At the DFT-PBE level, ordered W₀.₅Mo₀.₅S₀.₅Se₁.₅ (P3m1) ([11̄00]–[112̄0] shear strain: +3%) shows a calculated band gap of 0.84 eV.
According to revPBE, M'-YTaO₄ (+1% axial strain in the [001] direction) has a calculated band gap of 4.05 eV. Measurements on YTaO4 (P2/c) find an optical gap of 5.1 eV (at an unstated temperature, from absorption and luminescence, on a powder).
At the HSE06@PBE level, the sodium niobium oxide NaNbO₃ (R3m) shows a calculated band gap of 4.29 eV. Measurements on NaNbO3 (Pbcm) find a band gap of 3.4 eV (photoconductivity).
According to DFT-PBEsol, GaAlO3 (Cm) has a calculated band gap of 3.18 eV. In experiments on GaAlO3 (alloy, R-3c), the band gap is 6.45 eV (film, XPS energy-loss onset).
According to PBE+D3(BJ), W3NbS7Se (P3m1) (+1% biaxial strain in the (0001) plane) has a calculated band gap of 0.00 eV.
At the PBE+D3 level, ordered GaTe₀.₅Se₀.₅ (P3m1) shows a calculated band gap of 0.43 eV. As measured, GaTe0.5Se0.5 (alloy, monoclinic, C2/m) has a band gap of 1.8 eV (nanostructure, photoluminescence).
At the LAK level, ordered In₀.₂₅Ga₀.₂₅Al₀.₅Sb (P1) (P1 chemical order, 54% hetero-pairs) shows a calculated band gap of 0.90 eV.
At the DFT-PBE level, Sc2InAl2N5 (C2/c) shows a calculated band gap of 1.51 eV.